Computed values

compound; space group; system; method; remark; result; measured
rock-salt lithium chloride; Fm-3m, no. 225; -; revPBE; -; static ε_r 20.8; static permittivity = 11.05 (NaCl type)
zinc-blende HgSe; F-43m; -; optB88-vdW; -; enthalpy of formation -0.12 eV per atom; formation enthalpy = -43.3 kJ/mol
B1 lead telluride; -; -; r²SCAN0; -; calculated E_gap 1.93 eV; band gap = 0.3 eV (approximate)
anti-La2O3-type Mg3Sb2; -; r2SCAN+rVV10 optimized structure; HSE; -; calculated direct band gap 1.82 eV; -
β-UO3; P21; -; r²SCAN0; -; calculated direct band gap 4.35 eV; band gap = 2.17 eV (experimental value quoted from Idriss)
orthorhombic perovskite sodium manganese trifluoride; -; -; r²SCAN0; -; "isotropic shear modulus 30.7 GPa; polycrystalline elastic modulus E 80.4 GPa; isotropic Poisson's ratio 0.310; elastic tensor component C11 134 GPa; elastic tensor component C12 45.7 GPa; elastic tensor component C13 58.3 GPa"; -
Nb3Au; Pm-3n; -; HSE06, corrected for spin-orbit coupling; -; enthalpy of formation -0.15 eV per atom; -
laurite (ruthenium disulfide); -; -; HSEsol; -; atomic volume 14.3 Å^3/atom; volume = 14.72 Å³/atom (diffraction)
GaTi2; P6_3/mmc, no. 194; -; BEEF-vdW; -; net magnetization 0.00 μ_B/atom; -
cubic BAs; F-43m; -; B3LYP; -; "highest vibrational frequency at Γ including longitudinal-transverse optical splitting 697 cm-1; wavenumber of the LO mode at the zone centre 697 cm-1"; zone-centre LO phonon = 714 cm⁻¹ (zinc blende, Raman scattering)
diamond-cubic germanium; -; -; BLYP; the same as without the splitting, since it has no polar mode; highest vibrational frequency at Γ including longitudinal-transverse optical splitting 248 cm-1; zone-centre LO phonon = 300 cm⁻¹ (298 K, Raman)
w-aluminum nitride; -; -; r²SCAN0; the highest of several in any direction; wavenumber of the LO mode at the zone centre 955 cm-1; zone-centre LO phonon = 890 cm⁻¹ (hexagonal, single crystal, A1, infrared spectroscopy)
CdCl2-type nickel chloride; -; -; r²SCAN+rVV10; -; atomic volume 19.6 Å^3/atom; volume = 20.31 Å³/atom (diffraction)
cubic cesium hexabromostannate; -; -; r²SCAN+rVV10; -; unit-cell edge length a 10.778 Å; a = 10.826 Å (cubic vacancy-ordered perovskite, powder XRD)
uranium diarsenide (UAs2); P4/nmm, no. 129; -; optB86b-vdW; in its own antiferromagnetic order; net magnetization 0.00 μ_B/atom; -
A15 Nb3Pb; Pm-3n, no. 223; -; vdW-DF3-opt2; -; unit-cell edge length a 5.333 Å; a = 5.333 Å (diffraction)
Pb2V2O5(SeO3)2; P-1; -; revTPSS; -; atomic volume 14.1 Å^3/atom; volume = 14.04 Å³/atom (293 K, diffraction)
CsCl-type MgY; -; -; PBE0; -; K_0 45 GPa; bulk modulus = 42 GPa (Voigt average from measured stiffnesses)
K2Mn(SO4)2·2H2O; P-1, no. 2; -; revPBE+D3; D3 may have made this false; enthalpy of formation -1.49 eV per atom; K2Mn(SO4)2(H2O)2 (phase not stated): formation enthalpy = -743.7 kcal/mol (298 K)
As2Mn2Zn; P-3m1, no. 164; -; PBE0; in its own antiferromagnetic order; net magnetization 0.00 μ_B/atom; -
KS4SiYb; P2_1, no. 4; -; MS2; -; net magnetization 0.14 μ_B/atom; -
wurtzite-stannite copper cadmium germanium sulfide; Pmn2_1, no. 31; -; revPBE; -; calculated E_gap 0.29 eV; band gap = 2.05 eV (orthorhombic)
sphalerite zinc selenide; -; -; LAK; without LO-TO splitting; maximum zone-center phonon frequency (no LO-TO splitting) 199 cm-1; highest zone-centre phonon = 205 cm⁻¹ (zinc blende, powder, 300 K, Raman scattering)
α-tungsten; -; -; PBE+D3; -; K_0 322 GPa; bulk modulus = 310 GPa (bcc, 298 K)
scheelite-type NaIO4; I41/a; -; r²SCAN; -; optical dielectric constant 2.96; -
C14 Os2Y; -; -; vdW-DF2; -; enthalpy of formation -0.43 eV per atom; formation enthalpy = -74.4 kJ/mol, or -0.257 eV/atom (powder, direct synthesis calorimetry at 1473 K)
rock-salt SrO; Fm-3m; on the r2SCAN structure; PBE0; -; calculated E_gap 5.53 eV; band gap = 5.7 eV
phenacite (beryllium silicate); -; -; r²SCAN; -; binding energy per atom relative to free atoms 6.39 eV per atom; -
scheelite-type europium(II) tungstate; -; -; revPBE+D3; D3 may have made this false; "unit-cell edge length a 5.392 Å; lattice parameter c 11.809 Å"; a = 5.411, c = 11.936 Å (scheelite type)
BaS5Sn2; Pccn, no. 56; -; vdW-DF2; -; calculated E_gap 1.08 eV; BaS5Sn2 (orthorhombic): band gap = 2.35 eV (single crystal, approximate value)
Mn15Si26; I-42d, no. 122; -; HSEsol; -; atomic volume 11.9 Å^3/atom; volume = 12.18 Å³/atom (diffraction)
3R-indium monoselenide; -; -; B3LYP; it relaxed far from the starting structure; enthalpy of formation -0.69 eV per atom; formation enthalpy = -118 kJ/mol (at 298 K)